DFT results

| compound | symmetry | case | functional | remark | result | expt. |
|---|---|---|---|---|---|---|
| Al4NPAs2 | I-4 | - | PBEsol | - | volume 18.3 A^3/atom | - |
| rock-salt MgSe | - | +3.6% shear strain between [110] and [001] | PBEsol | - | wavenumber of the lowest-lying optical phonon at the Brillouin zone centre (negative if imaginary) 189.4 cm⁻¹; κl,avg (300 K) 10.48 W/(m K); average κL at 300 K (isotopically pure) 10.79 W/(m K) | - |
| KNaS | P63/mmc | - | PBEsol | - | average electron effective mass 0.27 m0 | - |
| Sr6Ag3AlSn2 | C2 | +2% uniaxial strain along [001] | MS1 | - | electronic DOS in a window of about ±0.4 eV centered on the Fermi energy 0.713 states/eV per atom | - |
| NiTeSe | Pmn2_1 | - | PBEsol | - | wavenumber of the lowest-lying optical phonon at the Brillouin zone centre (negative if imaginary) 67.69 cm⁻¹; EPC constant λ 0.446; mean free path le of conduction electrons at 300 K 5.009 nm | - |
| NaInSe2 | I-42d | - | r2SCAN+D3(BJ)-ATM | - | formation energy per atom -0.99 eV atom⁻¹ | - |
| TiAs | P-6m2 | -2% biaxial strain in the (0001) plane | HSE12s | - | electronic DOS in a window of about ±0.2 eV centered on the Fermi energy 0.201 states/eV per atom; spin polarization P close to the Fermi level 18.64 %; largest local spin magnetic moment μ_spin 0.710 Bohr magnetons; E(ε) − E(0) 9.374 meV per atom; average in-plane stress (σxx + σyy)/2 (tensile > 0) -4.535 GPa | - |
| PbSnTe2 | Pmmn | - | r2SCAN | without LO-TO splitting | highest-frequency Γ mode without LO–TO splitting 108 cm⁻¹ | Pb0.5Sn0.5Te (alloy, cubic rocksalt, Fm-3m): highest zone-centre phonon 41.13 cm⁻¹ (300 K, inelastic neutron scattering) |
| CsLiZnS2 | I-4m2 | - | r2SCAN | - | volume 23.1 A^3/atom | - |
| HfInSeS | R3m | - | RPA@r2SCAN | doubtful: it includes the strain energy of another functional's geometry | formation energy per atom -1.16 eV atom⁻¹ | - |
| MgZn4Se5 | I-4m2 | - | HSE06 | - | c13 48.13 GPa; c33 82.24 GPa; c44 34.40 GPa; Voigt-Reuss-Hill Poisson ratio ν_VRH 0.309; isotropic aggregate VP 4.441 km/s; polycrystalline shear wave velocity 2.335 km/s | - |
| CdPbAs2 | P-4m2 | - | vdW-DF2 | - | c13 27.40 GPa; c33 43.02 GPa; c44 18.30 GPa; Voigt-Reuss-Hill Poisson ratio ν_VRH 0.326; isotropic aggregate VP 2.984 km/s; polycrystalline shear wave velocity 1.515 km/s | - |
| Ti4LiCu | Cmmm | on the lattice of Zr4LiCu | HSE06 | - | electronic DOS in a window of about ±0.2 eV centered on the Fermi energy 0.532 states/eV per atom | - |
| Ba3FeBi2O9 | P-3m1 | +2.25% shear strain between [11-20] and [1-100] | PBEsol+DMFT | - | calculated bandgap energy 0.00 eV | - |
| Mg2Cd | C2/c | - | r2SCAN | - | volume 21.4 A^3/atom | - |
| CuPbAsO4 | P-1 | +0.75% biaxial strain in the (001) plane | r2SCAN+SOC | doubtful: a label or description may not fit the structure that was computed | calculated lowest direct band-gap energy E_dir 2.105 eV | - |
| RbLi2VO4 | I-42m | on the lattice of KLi2VO4 | HSE06+BSE | - | lowest direct exciton binding energy 2.421 eV; lowest dipole-allowed exciton energy 3.643 eV; BSE refractive index at 589 nm 1.876 | - |
| Zn7Se3Te4 | R3m | - | HISS | - | volume 26.0 A^3/atom | - |
| ScCo4Zn | F-43m | +4.5% uniaxial strain along [111] | r2SCAN | without LO-TO splitting | highest-frequency Γ mode without LO–TO splitting 353 cm⁻¹ | - |
| YRhF6 | R-3 | - | PBEsol | - | formation energy per atom -2.78 eV atom⁻¹ | - |
| MgZn5S4Te2 | P3m1 | - | PET-MAD-S 1.6 (machine-learned potential) | without LO-TO splitting | highest-frequency Γ mode without LO–TO splitting 343 cm⁻¹ | - |
| NbIr2 | I4/mmm | - | PET-OMat-S (machine-learned potential) | - | formation energy per atom -0.18 eV atom⁻¹ | - |
| RbKBr2F2 | Cmcm | - | r2SCAN | - | static dielectric constant κ 8.2 | - |
| LiNbPtZn | F-43m | - | PBEsol | - | formation energy per atom -0.46 eV atom⁻¹ | - |